{"formula": "FeVO4", "sg": "Cc", "xc": "r2SCAN+U", "density [g/cm³]": 2.15, "energy above competing phases [meV/atom]": 55, "experiment": "FeVO4 (P-1): density = 3.68 g/cm³"}
{"formula": "orthorhombic LaCrS3", "sg": "Cmcm", "xc": "DFT-r2SCAN", "calculated least direct gap [eV]": 1.05}
{"formula": "cubic Sr2ZrSiO6", "sg": "Fm-3m", "xc": "DFT-r2SCAN", "density [g/cm³]": 5.54, "energy above competing phases [meV/atom]": 76, "cohesive energy [eV/atom]": 6.46}
{"formula": "rhombohedral sodium bisulfide", "sg": "R3m", "xc": "DFT-r2SCAN", "density [g/cm³]": 1.83, "energy above competing phases [meV/atom]": -88, "cohesive energy [eV/atom]": 2.93, "experiment": "NaSH (rhombohedral, R-3m): density = 1.79 g/cm³"}
{"formula": "rhombohedral Ti3B4N", "sg": "R-3m", "xc": "DFT-PBE", "formation energy [eV per atom]": -1.2}
{"formula": "rhombohedral MgFeO3", "sg": "R3", "xc": "DFT-HSE06", "band gap by HSE06 [eV]": 1.82}
{"formula": "hexagonal erbium trichloride", "sg": "P63/m", "xc": "DFT-r2SCAN", "volume [Å³ per atom]": 25}
{"formula": "rhombohedral ordered TlBr0.5Cl0.5", "sg": "R-3m", "xc": "DFT-r2SCAN", "formation energy [eV per atom]": -1.1}
{"formula": "orthorhombic La6OsGa2", "sg": "Immm", "xc": "DFT-r2SCAN", "density [g/cm³]": 7.06, "energy above competing phases [meV/atom]": 49, "cohesive energy [eV/atom]": 4.51, "states at Fermi level [per eV per atom]": 0.87}
{"formula": "tetragonal thallous perrhenate", "sg": "P4/nbm", "xc": "DFT-r2SCAN", "volume [Å³ per atom]": 18, "experiment": "TlReO4 (P21/c): volume = 18.22 Å³/atom (diffraction)"}
{"formula": "orthorhombic RbBaGaThTe5", "sg": "Cmc21", "xc": "r2SCAN+rVV10", "net magnetic moment [μB per atom]": 0.0}
{"formula": "La2Yb7As6", "sg": "R-3", "xc": "DFT-PBE", "density [g/cm³]": 8.01, "energy above competing phases [meV/atom]": 73, "cohesive energy [eV/atom]": 3.66, "states at Fermi level [per eV per atom]": 0.66}
{"formula": "tetragonal Li3CrF6", "sg": "P-4n2", "xc": "r2SCAN+U", "density [g/cm³]": 3.16}
{"formula": "orthorhombic PbHfO4", "sg": "P21212", "xc": "DFT-r2SCAN", "volume [Å³ per atom]": 13}
{"formula": "cubic Rb2PbPdF6", "sg": "Fm-3m", "xc": "DFT-r2SCAN", "net magnetic moment [μB per atom]": 0.0}
{"formula": "tetragonal titanium(III) oxyfluoride", "sg": "P4/mmm", "xc": "r2SCAN+rVV10", "formation energy [eV per atom]": -3.4}
{"formula": "hexagonal LaPtAs", "sg": "P63/mmc", "xc": "DFT-r2SCAN", "volume [Å³ per atom]": 23}
{"formula": "tetragonal Rb2VCl6", "sg": "I4/mmm", "xc": "r2SCAN+U", "formation energy [eV per atom]": -1.8}
{"formula": "Y2SnBr2", "sg": "P-3m1", "case": "no spin", "xc": "DFT-r2SCAN", "volume [Å³ per atom]": 32}
{"formula": "AgAuCl4", "sg": "I4/mcm", "xc": "DFT-PBE", "density [g/cm³]": 4.99, "energy above competing phases [meV/atom]": 61, "cohesive energy [eV/atom]": 2.24}
{"formula": "monoclinic Cs4EuAl2Te6", "sg": "C2/m", "xc": "DFT-PBE", "formation energy [eV per atom]": -1.0}
{"formula": "monoclinic Si4As2S11", "sg": "C2", "xc": "DFT-HSE06", "calculated least direct gap [eV]": 3.64}
{"formula": "cubic Os2NbIn", "sg": "Fm-3m", "xc": "DFT-HSE06", "calculated band gap [eV]": 0.0}
{"formula": "Bi2ScGaO6", "sg": "R3", "xc": "vdW-DF3-opt2", "volume [Å³ per atom]": 13}
{"formula": "hexagonal NaEuZnO3", "sg": "P63mc", "xc": "DFT-PBEsol", "PBEsol gap of the bands other than f, at the valence in the Hubbard-I limit [eV]": 2.0}
{"formula": "trigonal Ca4U2O9", "sg": "P-3c1", "xc": "DFT-r2SCAN", "volume [Å³ per atom]": 15}
{"formula": "triclinic Li3V5O8", "sg": "P1", "xc": "r2SCAN+U", "largest atomic moment [μB]": 1.95, "magnetisation [T]": 0.16, "lead of parallel spins over the best other order [meV per magnetic atom]": -141}
{"formula": "monoclinic K2H2F3(HF2)", "sg": "C2", "xc": "DFT-HSE06", "calculated band gap [eV]": 8.8}
{"formula": "tetragonal thallium indium selenide", "xc": "r2SCAN+rVV10", "net magnetic moment [μB per atom]": 0.0}
{"formula": "trigonal Tl5InS3", "sg": "P3", "xc": "r2SCAN+rVV10", "density [g/cm³]": 7.83, "energy above competing phases [meV/atom]": 52, "cohesive energy [eV/atom]": 3.04}
{"formula": "rhombohedral ordered Cs1.5Rb0.5O", "sg": "R-3m", "xc": "r2SCAN+rVV10", "net magnetic moment [μB per atom]": 0.0}
{"formula": "tetragonal KLi2Te2", "sg": "I4/mmm", "xc": "DFT-PBE", "calculated band gap [eV]": 0.0}